## Rb₃MoO₄ in #14
r2SCAN+U results
volume: 20.9 Å³/atom

## GaN in #223
HSE06 results
volume: 13.9 Å³/atom
measured: GaN (P63mc): volume 11.52 Å³/atom (diffraction)

## Cu₉Be₅AuSi₅S₂₀ in #82
r²SCAN results
volume: 16.8 Å³/atom

## Mn₆Sb₂S₉ in #162
r2SCAN+rVV10 results
volume: 19.4 Å³/atom

## YNb₂N₄ in #63
r²SCAN results
volume: 11.7 Å³/atom

## chalcopyrite AgGaSe₂
r2SCAN+rVV10 results
volume: 24.5 Å³/atom
measured: volume 24.42 Å³/atom (diffraction)

## CuAlAs₂ in #113
r2SCANh results
volume: 20.2 Å³/atom

## Na2CuTiO4 in C2/m
r2SCAN+U results
volume: 10.6 Å³/atom

## ReB2-type RuB₂
HSE06+D3 results
volume: 8.5 Å³/atom
measured: RuB2 (Pmmn): volume 8.97 Å³/atom (diffraction)

## TiSi2O6 in C2
r²SCAN results
volume: 14.3 Å³/atom

## NiNb8PTe8 in C2/m
r2SCAN+rVV10 results
volume: 23.7 Å³/atom

## La₂YTe₃ in #189
r²SCAN results
volume: 33.2 Å³/atom

## DyZrSb in I4/mmm
r2SCAN+rVV10 results
volume: 25.0 Å³/atom

## Ba₃GaN₃ in #176
r²SCAN results
volume: 22.9 Å³/atom

## Sr₃GeO₅ in #130
r²SCAN results
volume: 15.4 Å³/atom

## SrTiSiO5 in C2/c
HSE06+D3 results
volume: 11.8 Å³/atom

## PON in #9
r²SCAN results
volume: 12.6 Å³/atom

## MgSnSb2 in I-42d
r2SCAN+rVV10 results
volume: 34.3 Å³/atom

## Bi₂ZrO₄F₂ in #14
HSE06 results
volume: 14.3 Å³/atom

## P₂S₃ in #34
r2SCAN+rVV10 results
volume: 22.9 Å³/atom

## Fe₂O₃ in #12
HSE06 results
volume: 11.0 Å³/atom
measured: Fe2O3 (R-3c): volume 10.04 Å³/atom (diffraction)

## spodumene (LiAlSi₂O₆)
r²SCAN results
volume: 9.7 Å³/atom
measured: volume 9.74 Å³/atom (diffraction)

## SiP in #164
r2SCAN+rVV10 results
volume: 20.7 Å³/atom
measured: SiP (Cmc21): volume 20.64 Å³/atom (293 K, diffraction)

## MnAs₂ in #24
r²SCAN results
volume: 22.3 Å³/atom

## BC in #225
r²SCAN results
volume: 5.8 Å³/atom

## In₄S₅ in #164
PBEsol results
volume: 22.2 Å³/atom

## LiCrO₂ in #62
r2SCAN+rVV10 results
volume: 8.4 Å³/atom
measured: LiCrO2 (R-3m): volume 8.76 Å³/atom (diffraction)

## marcasite-type RuTe₂
r²SCAN results
volume: 23.1 Å³/atom
measured: volume 22.66 Å³/atom (diffraction)

## HfW₂Be₂C₄ in #166, no spin
HSE06 results
volume: 9.4 Å³/atom

## TaSe3 in P21/m
r2SCAN+rVV10 results
volume: 22.6 Å³/atom

## tetragonal zircon BiVO₄
r2SCAN+U results
volume: 14.3 Å³/atom
measured: volume 14.63 Å³/atom (diffraction)

## SrGaSn in #156
LDA results
volume: 26.8 Å³/atom
measured: SrGaSn (P63/mmc): volume 27.91 Å³/atom (diffraction)